Measurements on C18H8N4O2 (C2/m) find a volume of 10.04 Å³/atom (296 K, diffraction). Calculations on C18H8N4O2 in C2/m with HSE06+D3 yield a volume per atom of 10 Å³/atom.
With r2SCAN, we obtain for Hf3SiO in Cmcm, orthorhombic a volume per atom of 16 Å³/atom.
With PBEsol, we obtain for MgSc3S in Cmcm, orthorhombic a volume per atom of 21 Å³/atom.
Calculations on SrSnSe2 in P4/mmm with PBEsol yield a volume per atom of 28 Å³/atom.
With MACE-MPA-0 (machine-learned potential), we obtain for Ti3Ru3Si2Ge in P-6, hexagonal (remark: doubtful: it relaxed to a cell whose proportions differ from the given one's by over 8%) a volume per atom of 15 Å³/atom.
With optB88-vdW, we obtain for C12O12Ru4S4 in I-43m (at 3 GPa) a volume per atom of 14 Å³/atom.
With SevenNet-0+D3(BJ) (machine-learned potential), we obtain for ordered PbHf0.5Ti0.5O3 in P4/mmm, tetragonal a volume per atom of 13 Å³/atom.
Measurements on KNbO3 (P4mm) find a volume of 12.98 Å³/atom (diffraction). Calculations on rhombohedral KNbO3 with optPBE-vdW yield a volume per atom of 13 Å³/atom.